Computed values

With DFT (PBEsol), we obtain for GaAl2Sb3 in C222_1 a formation energy of -0.12 eV/atom. With DFT-LDA, we obtain for Pd2AlGaTe8 in P-1 a density of states within about 0.4 eV of the Fermi level of 0.469 states/eV per atom. With DFT (PBEsol), we obtain for La2InFeO6 in R-3 (on the lattice of La2GaFeO6) (remark: doubtful; without LO-TO splitting) a highest zone-center phonon frequency of 712 cm-1. With mBEEF, we obtain for HfAg5 in P4/mmm (-1% biaxial strain in the (001) plane) a density of states within about 0.2 eV of the Fermi level of 0.512 states/eV per atom, an energy relative to the unstrained cell of 1.674 meV/atom and a mean in-plane stress, positive in tension of -1.206 GPa. With PBEsol+DMFT, we obtain for Nb2Pt3 in I4/mmm a largest lasting moment of a d shell in the paramagnet of 0.098 μB, a largest instantaneous moment of a d shell of 1.716 μB and a mass enhancement of the quasiparticles of 1.062. With PET-OMAD-S (machine-learned potential), we obtain for ZrZnAl2 in P4/mmm a volume of 16.5 Å³/atom. Calculations on ordered ScTe0.5S0.5 in R-3m with r2SCAN+rVV10+SOC yield a density of states within about 0.2 eV of the Fermi level of 0.442 states/eV per atom and a mean Fermi velocity of 2.888 10⁵ m/s. Calculations on Ti2Ru in P4/mmm with PBEsol+DMFT yield a computed band gap of 0.00 eV. Calculations on CaCu4P2 in R-3m (-0.5% biaxial strain in the (0001) plane) with hybrid DFT (HSE06) yield a computed band gap of 0.00 eV. With DFT (PBEsol), we obtain for AgLiSn2Br6 in R3 a lowest optical phonon at the zone centre (negative if imaginary) of 36.57 cm⁻¹, a mean electronic relative permittivity of 5.381, a long-wavelength refractive index (mean over directions) of 2.320 and a birefringence (extraordinary less ordinary index) of -0.028. With DFT (PBEsol), we obtain for Ba2Bi2O5 in Ima2 (on the lattice of Ba2In2O5) a computed band gap of 0.00 eV. Calculations on NaLi3HfS4 in P-43m with AM05 yield a mean electronic relative permittivity of 3.302, a long-wavelength refractive index (mean over directions) of 1.817 and a birefringence (extraordinary less ordinary index) of 0.000. With DFT (r2SCAN), we obtain for Al2SbAs in P4/mmm (-1.2% uniaxial strain along [110]) (remark: doubtful: the k-mesh, or the interpolation on it, may be too coarse; without LO-TO splitting) a highest zone-center phonon frequency of 267 cm-1. With DFT (r2SCAN), we obtain for Sc2ZrAuCu2Al3 in Amm2 a phonon-limited resistivity at 300 K of 52.8 μΩ cm. Calculations on SrPdCd4 in P-6m2 with hybrid DFT (HSE06) yield a bulk modulus of 54 GPa. Calculations on Ge4Si3C in Pm (-3.6% biaxial strain in the (100) plane) with DFT (PBEsol) yield a density of states within about 0.2 eV of the Fermi level of 0.197 states/eV per atom, an energy relative to the unstrained cell of 27.81 meV/atom and a mean in-plane stress, positive in tension of -6.595 GPa. With DFT (PBEsol), we obtain for Sr2Cu2CdO2Se2 in I4/mmm a volume of 17.6 Å³/atom. Calculations on Na3AgCl3Br in Pm-3m with PET-MAD-S 1.6 (machine-learned potential) yield a formation energy of -1.68 eV/atom. With GAM, we obtain for ScInAl2N4 in R3m (+1% biaxial strain in the (0001) plane) an energy relative to the unstrained cell of 2.611 meV/atom and a mean in-plane stress, positive in tension of 4.470 GPa. With vdW-DF-cx, we obtain for PtTeClF in P-1 a formation energy of -0.93 eV/atom. Calculations on AgAlS2 in P3m1 (-0.8% biaxial strain in the (11-20) plane) with hybrid DFT (HSE06) yield a computed band gap of 2.88 eV. As measured, AgAlS2 (I-42d) has a band gap of 3.19 eV (the energy of the direct band-edge exciton, at 300 K, by thermoreflectance spectroscopy, on a single crystal). Calculations on Zr3In in Pm-3n with DFT (PBEsol) yield a volume of 21.6 Å³/atom. Experiment gives Zr3In (Pm-3m) a volume of 22.18 Å³/atom (diffraction). With r2SCAN+D3(BJ), we obtain for Sn2TaSe4Te2 in C2/m a lowest optical phonon at the zone centre (negative if imaginary) of -48.19 cm⁻¹. Calculations on In3Ga2Al2Sb7 in R3m with DFT (PBEsol) yield a bulk modulus of 47 GPa. With rev-vdW-DF2, we obtain for Hf2TiN2 in R-3m a density of states within about 0.2 eV of the Fermi level of 0.500 states/eV per atom. With optB88-vdW, we obtain for InGaBP3 in P63mc (-2% biaxial strain in the (0001) plane) a computed band gap of 0.00 eV. Calculations on Ag2CuIn in Imm2 with DFT (PBEsol) yield a volume of 16.4 Å³/atom. Calculations on TiAs in P63/mmc (+4.5% uniaxial strain along [11-20]) with DFT-LDA yield a density of states within about 0.2 eV of the Fermi level of 0.450 states/eV per atom, an energy relative to the unstrained cell of 15.24 meV/atom and a uniaxial stress, positive in tension of 6.548 GPa. Calculations on ordered Sc0.75Al0.25N in C2/m (+1.5% biaxial strain in the (001) plane, other dimensions held) with vdW-DF2 yield a computed smallest direct gap of 1.407 eV. Calculations on HfZrTiTe6 in P312 with r2SCAN+D3(BJ) yield a density of 6.770 g/cm³, a mean distance to the nearest neighbour of 2.817 Å, a lattice constant a of 6.783 Å, a lattice constant c of 6.668 Å and a mean distance from the Te site to its 3 nearest neighbours of 2.850 Å. With DFT (r2SCAN), we obtain for TiTaW2Mo4 in R-3m a lattice constant a of 4.482 Å, a lattice constant c of 21.95 Å, a density of 12.79 g/cm³ and a mean distance to the nearest neighbour of 2.729 Å. With DFT (PBEsol), we obtain for InTaO4 in Cmmm (remark: without LO-TO splitting) a highest zone-center phonon frequency of 795 cm-1. In the lab, InTaO4 (P2/c) shows a highest zone-centre phonon of 829 cm⁻¹ (powder, Raman scattering).